DFT results

1. Cl4 S1 W1 (P-1, no. 2), at 0.5 GPa: HISS calculated smallest valence-to-conduction band gap at the same k-point 3.171 eV
2. GaAl4P5 (I-4), -1.6% biaxial strain in the (001) plane: GFN1-xTB (tight binding) elastic strain energy 3.731 meV atom⁻¹, half-trace of the in-plane stress tensor (compression negative) -1.767 GPa
3. Al3P2As (P3m1), +1.5% uniaxial strain along [1-100]: HSE calculated smallest valence-to-conduction band gap at the same k-point 3.128 eV
4. Cu1 Pt1 (P4/mmm, no. 123): LDA electronic density of states near the Fermi level (within about 0.2 eV) 1.025 states/eV per atom, mean Fermi speed 3.849 10⁵ m/s
5. Na6Al2As3P (Cm): GGA-PBEsol volume 24 Å³/atom
6. As1 La2 Pd2 Sn1 (P-6m2, no. 187), at 2 GPa: HSE calculated energy band gap 0.0 eV
7. Cu1 F1 Sr1 Te1 (P4/nmm, no. 129), -2.4% uniaxial strain along [100]: r²SCAN εs 12
8. MnFeB2 (Amm2), +1.5% biaxial strain in the (001) plane: HSE magnetic moment 1.3 μ_B/atom [experiment: unstrained MnFeB2 (alloy, Pnma): saturation moment per atom 0.6816 μB (magnetometry)]
9. AgCuZn4 (P4/mmm): LDA softest optical mode frequency at q = 0 (negative if unstable) 94.24 cm⁻¹
10. As1 F3 (Pna21, no. 33): PBEsol+D3 volume 14 Å³/atom
11. Hf1 In2 Sn1 (I-4m2, no. 119): HSE compression modulus 83 GPa
12. Al1 In1 O6 Y2 (Cm, no. 8), -3% biaxial strain in the (100) plane: r2SCAN+rVV10 elastic strain energy 21.32 meV atom⁻¹, half-trace of the in-plane stress tensor (compression negative) -9.207 GPa
13. Ga1 In1 Ir2 (P4/mmm, no. 123): GGA-PBEsol softest optical mode frequency at q = 0 (negative if unstable) 66.94 cm⁻¹
14. Zn2SnSiAs3P (P1): LDA volume 22 Å³/atom
15. Au1 Cr1 S2 (R-3m, no. 166), +1% biaxial strain in the (10-10) plane: HSE maximum zone-centre phonon frequency ω_max of the modelled cell 431.4 cm⁻¹, largest single-site spin moment (m_max) 2.975 μ_B, elastic strain energy 2.736 meV atom⁻¹, half-trace of the in-plane stress tensor (compression negative) 2.227 GPa
16. Ga3 O7 V1 (R3m, no. 160): GGA-PBEsol volume 12 Å³/atom
17. Al2 O1 Ti6 (Fm-3m, no. 225): GGA-PBEsol arithmetic mean of the Voigt and Reuss shear moduli 57.31 GPa, polycrystalline Young's modulus (Hill) 151.7 GPa, second-order elastic constant C11 174.5 GPa, second-order elastic constant C12 128.1 GPa, second-order elastic constant C44 103.2 GPa, VRH Poisson's ratio 0.324
18. Ga2 S1 Se1 (Pmn21, no. 31): GGA-PBEsol formation energy -0.5 eV/atom
19. Ga1 In1 S6 Zn3 (R3m, no. 160): r2SCAN+D3(BJ) (remark: doubtful: the cells may differ in a second way, such as a distortion that only some of them made, so their differences needn't come from the stated change) calculated energy band gap 0.2 eV [experiment: Ga1 In1 S6 Zn3 (phase not stated): band gap 3.26 eV]
20. Fe1 Ni1 V4 (P4/mmm, no. 123): r²SCAN (remark: doubtful) electronic density of states near the Fermi level (within about 0.2 eV) 0.695 states/eV per atom, DOS spin polarization near EF 9.16 %, largest single-site spin moment (m_max) 2.344 μ_B
21. Ag3 Sr2 (Immm, no. 71): GGA-PBEsol longitudinal sound speed in the polycrystalline material 3.224 km s⁻¹, S-wave velocity of the polycrystalline material 1.575 km s⁻¹, θD from elastic constants 177.2 K
22. In1 Mg6 Sn1 (P4/mmm, no. 123): GGA-PBEsol softest optical mode frequency at q = 0 (negative if unstable) 68.38 cm⁻¹, basal-plane resistivity due to electron-phonon scattering at room temperature 7.532 μΩ·cm, c-axis electron-phonon resistivity at room temperature 8.385 μΩ·cm, λep 0.384, mean free path le of conduction electrons at room temperature 13.96 nm
23. TlScF6 (R-3), at 5 GPa: HISS softest optical mode frequency at q = 0 (negative if unstable) 89.85 cm⁻¹
24. In6ZnGeN8 (P-42m), on the lattice of Sc6ZnGeN8: HSE calculated smallest valence-to-conduction band gap at the same k-point 0.909 eV
25. CaSr2Sb2 (P-3m1): PET-OMAD-S (machine-learned potential) compression modulus 33 GPa
26. Al5 As3 Bi3 In1 (P3m1, no. 156): PET-OMAD-S (machine-learned potential) compression modulus 50 GPa
27. Ge3 Se1 Te2 (P3m1, no. 156), +2.4% biaxial strain in the (0001) plane: HSE calculated smallest valence-to-conduction band gap at the same k-point 0.949 eV, elastic strain energy 8.761 meV atom⁻¹, half-trace of the in-plane stress tensor (compression negative) 2.213 GPa
28. Cd6 S5 Se1 (P31m, no. 157): mBEEF average electron effective mass 0.17 m0
29. Cl1 H2 S2 Y1 (P21/m, no. 11): GGA-PBEsol average electron effective mass 0.75 m0
30. Ca1 Pb1 S2 (C2/m, no. 12): r²SCAN hole eff. mass (directional harmonic avg.) 0.529 m0
31. LuCoSi (P4/nmm): optB88-vdW+U volume 16 Å³/atom
32. Fe1 Li1 O6 Ti2 (R3, no. 146): HSE (remark: not the ground state) calculated energy band gap 3.7 eV